Computed values

Task: estimate the r²SCAN+U result for PbFe3Ti4O12 (Im-3).
Answer: volume 10.7 Å³ per atom

Task: estimate the r²SCAN result for calcium metaborate (#82).
Answer: volume 9.4 Å³ per atom
In experiments on CaB2O4 (Pccn), the volume is 10.35 Å³/atom (diffraction).

Task: estimate the r²SCAN result for Co4Rh (I4/m).
Answer: volume 11.6 Å³ per atom

Q: What does r²SCAN+U give for Mn2FeRuO6 (R3)?
A: The volume is 10.7 Å³ per atom.